Simulation summary

When CaCuP2O7 (P21/c) is calculated with r2SCAN+U, the formation energy per atom is -2.52 eV/atom.
When titanium tin carbide MAX phase is calculated with vdW-DF2, the cell length a is 3.252 Å and the c lattice constant is 13.998 Å. Experimentally, it has a = 3.16, c = 13.68 Å.
When DyNiSb (dysprosium nickel antimonide) (No. 216) is calculated with rev-vdW-DF2, the cell length a is 6.304 Å. Experimentally, it has a = 6.298 Å (powder).
We ran r2SCAN+rVV10 on cubic rubidium hexabromotellurate and found that its formation energy per atom is -1.19 eV/atom.
When iridarsenite (iridium diarsenide) (No. 14) is calculated with AM05, the cell length a is 6.048 Å, the lattice parameter b is 6.066 Å, the c lattice constant is 6.159 Å and the unit-cell angle β is 113.17 degrees. When it is measured, a = 6.055, b = 6.072, c = 6.159 Å (powder, on the paper's own axes).
We ran DFT-PBEsol on SnP$_{2}$S$_{6}$ (No. 146) and found that its volume is 22.9 Å³/atom.
When α-tellurium dioxide is calculated with B3LYP, the formation energy per atom is -0.94 eV/atom. Measurements on it find a formation enthalpy of -322.7 kJ/mol.
We ran DFT-PBE on AgBiP2S6 (P-1) (remark: it relaxed far from the starting structure) and found that its cell length a is 6.521 Å, its lattice parameter b is 7.646 Å, its c lattice constant is 10.076 Å, its angle between the b and c axes is 96.45 degrees, its unit-cell angle β is 89.50 degrees and its unit cell angle ∠(a, b) is 97.32 degrees. Measurements on it find a = 6.383, b = 7.144, c = 9.537 Å (single crystal, 298 K, single-crystal X-ray diffraction, on the paper's own axes).
We ran HSE06+D3 on barium hexaferrite (No. 194) (remark: D3 may have made this false) and found that its calculated E$_{g}$ (direct) is 3.09 eV.
We ran vdW-DF3-opt2 on GdVO4 (I41/amd) and found that its volume is 13.8 Å³/atom. As measured, GdVO4 (I41/amd) has a volume of 13.86 Å³/atom (293 K, diffraction).
When Bi$_{3}$(TeO$_{6}$)(BO$_{3}$) (No. 173) is calculated with DFT-PBE, the formation energy per atom is -1.43 eV/atom.
When BaEr2CuO5 (Pnma) is calculated with PBE+D3 (remark: of the electrons alone, at long wavelengths), the refractive index n is 2.55 and the double refraction is 0.537.
When NbAu2 (P6/mmm) is calculated with PET-OMATPES (a learned potential that was trained on r2SCAN), at its own relaxed structure and not DFT's, the formation energy per atom is -0.17 eV/atom.
We ran DFT-PBEsol on monoclinic nickel diphosphide (No. 15) and found that its volume is 14.2 Å³/atom. When NiP2 (C2/c) is measured, the volume is 14.50 Å³/atom (diffraction).
We ran PBE+D3 on LaCu$_{2}$ intermetallic (No. 191) and found that its volume is 19.9 Å³/atom. Measurements on LaCu2 (P6/mmm) find a volume of 20.76 Å³/atom (diffraction).
When BaCuSeF (No. 129) is calculated with HSEsol, the calculated E$_{g}$ (direct) is 2.46 eV. In experiments on it, the optical gap is 3.0 eV (at about 300 K).